Computed values

Sn₂Cu₂Co (space group P6̄m2) by r²SCAN => formation energy 0.0 eV/atom
zinc blende aluminium arsenide, (001) in-plane biaxial strain of +1.5% by LDA => volume 23 Å³/atom; vs lab value: unstrained AlAs (F-43m): volume 22.67 Å³/atom (diffraction)
Pt (platinum) (space group R3̄m) by LDA => volume 15 Å³/atom; vs lab value: Pt (Fm-3m): volume 15.09 Å³/atom (diffraction)
CuTi₂Zr₃ (space group P4/mmm) by HSE => density of states within about 0.4 eV of the Fermi level 0.830 states/eV per atom, highest zone-centre vibration of the computed cell 232.7 cm⁻¹
Sc₃K₃Se₂STe₃ (space group Cm), uniaxial [100] strain of +1.6% by r²SCAN => volume 29 Å³/atom
ordered AlP₀.₂As₀.₈ (space group I4̄m2) by r²SCAN => hole mass (harmonic mean over directions) 0.286 m_e
CdSnAsSb (space group R3m) by HSE => bulk modulus 44 GPa
ordered IrPTe₀.₇₅S₀.₂₅ (space group R3) by BLYP => volume 19 Å³/atom
YNbO₄ (yttrium orthoniobate) (space group I4₁/amd) by HSE => theoretical band gap 5.6 eV; vs lab value: YNbO4 (C2/c): band gap 4.1 eV (powder, absorption edge and luminescence excitation)
WC-type niobium(III) nitride, P = 2.5 GPa by MN12-SX => theoretical band gap 0.0 eV; vs lab value: NbN (δ, cubic, Fm-3m) at ambient pressure: band gap 0 eV (a metal, no gap)
Sc₂Te (space group I4/mmm), (001) in-plane biaxial strain of -1.5% by r²SCAN => density of states within about 0.2 eV of the Fermi level 0.851 states/eV per atom, energy relative to the unstrained cell 4.394 meV/atom, mean in-plane stress, positive in tension -2.193 GPa
Lu2CN2O2 (space group P63/mmc) by r²SCAN => lowest optical phonon at the zone centre (negative if imaginary) 15.16 cm⁻¹, mean electronic relative permittivity 3.915, long-wavelength refractive index (mean over directions) 1.979, birefringence (extraordinary less ordinary index) 0.301